GFN1-xTB (tight binding) run on In2GaAl3P6 (P-4m2) finished: atomic volume = 23.0 Å³ per atom
DFT (PBE) run on hexagonal TaNbN2 (P-6), -1.5% uniaxial deformation along [0001] finished: density of states within about 0.4 eV of the Fermi energy = 0.125 states/eV per atom, strain-induced change in total energy = 4.828 meV per atom, uniaxial tensile stress (negative in compression) = -8.889 GPa
r2SCAN meta-GGA run on trigonal Ba3MgV2O9 (P-3m1) finished: net magnetization = 0.00 μB per atom
DFT (PBE) run on cubic LiCaAgAl (F-43m), at 10 gigapascals finished: lowest optical phonon frequency at Γ (imaginary shown as negative) = 159.7 cm-1
DFT (PBEsol) run on trigonal YbMn2Sb2 (P-3m1) finished: unit cell dimension a = 4.347 angstrom, lattice constant c = 7.256 angstrom, ρ_calc = 7.363 g/cm³, mean nearest-neighbor separation = 2.700 angstrom, minimum first-shell distance around Mn = 2.596 angstrom, longest Mn–neighbour distance in the first coordination sphere = 2.995 angstrom [measured: a = 4.526, c = 7.445 Å (X-ray diffraction)]
SevenNet-0 (machine-learned potential) run on trigonal ZrSi5C6 (P3m1) finished: atomic volume = 11.4 Å³ per atom
DFT (PBEsol) run on monoclinic Co5Ni (P2/m) finished: atomic volume = 10.4 Å³ per atom
DFT (PBEsol) run on rhombohedral Fe2Co4AgSi (R-3m) finished: ρ_calc = 8.878 g/cm³, mean nearest-neighbor separation = 2.355 angstrom, unit cell dimension a = 3.984 angstrom, lattice constant c = 19.73 angstrom, mean distance between the silver site and the 14 closest atoms = 2.650 angstrom
DFT (PBE) run on monoclinic YAlGa4N6 (Cm) finished: atomic volume = 12.5 Å³ per atom
DFT (PBE) run on monoclinic scandium aluminate (C2/m), -1% uniaxial deformation along [010] finished: strain-induced change in total energy = 1.087 meV per atom, uniaxial tensile stress (negative in compression) = -3.010 GPa
DFT-LDA run on Ca3Ru2 (P4132) finished: density of states within about 0.4 eV of the Fermi energy = 0.954 states/eV per atom
DFT (PBEsol) run on BeO (F-43m) finished: atomic volume = 6.9 Å³ per atom [measured: BeO (P63mc): volume 6.90 Å³/atom (diffraction)]
PET-MAD-S 1.6+D3(BJ) (machine-learned potential) run on monoclinic Mg3Cd5Te8 (Pm) (remark: without LO-TO splitting) finished: ω_max(Γ) = 278 cm-1
DFT (PBEsol) run on hexagonal ZrBeSi (P63/mmc), biaxial ε_∥ = -1.5%, (10-10) plane finished: lowest optical phonon frequency at Γ (imaginary shown as negative) = 189.1 cm-1
DFT (PBE) run on BaSrHf2O6 (P4/mmm), +0.5% uniaxial strain along [001] (remark: doubtful) finished: hole effective mass (harmonic mean over directions) = 1.277 mₑ
DFT (PBE) run on cubic LaGaSe3 (Pm-3m) finished: density of states within about 0.2 eV of the Fermi energy = 0.334 states/eV per atom, structural energy difference relative to the R-3c form = 209.2 meV per atom
DFT (PBE) run on hexagonal Mg2Ag3In3 (P-6m2) finished: atomic volume = 21.0 Å³ per atom
LAK run on hexagonal V2WN3 (P-62c) finished: E_f = -0.96 eV atom⁻¹
PET-OMAD-S (machine-learned potential) run on cubic LaAlO3 (Pm-3m), -1% biaxial strain in the (111) plane finished: strain-induced change in total energy = 2.956 meV per atom, mean in-plane stress (negative in compression) = -4.468 GPa
HSE06 hybrid DFT run on zinc-blende SiGe (F-43m) finished: calculated E_g^dir = 2.573 eV
rSCAN run on tetragonal WMoO6 (P4cc) (remark: doubtful: it includes the strain energy of another functional's geometry) finished: E_f = -2.22 eV atom⁻¹
DFT-LDA run on trigonal Cu2ZnSnO4 (P-3m1) finished: unit cell dimension a = 3.209 angstrom, lattice constant c = 11.33 angstrom, ρ_calc = 6.166 g/cm³, mean nearest-neighbor separation = 1.866 angstrom, minimum first-shell distance around Sn = 2.157 angstrom, longest Sn–neighbour distance in the first coordination sphere = 2.157 angstrom
DFT (PBEsol) run on orthorhombic Mg2PbSe2S (Cmc21) finished: E_f = -0.94 eV atom⁻¹
PBE+D3(BJ) run on 1T-hafnium diselenide finished: isotropic shear modulus μ (Hill approximation) = 26.83 GPa, aggregate Young's modulus Y (VRH) = 64.53 GPa, elastic modulus C11 = 119.1 GPa, elastic modulus C12 = 22.87 GPa, elastic modulus C13 = 8.59 GPa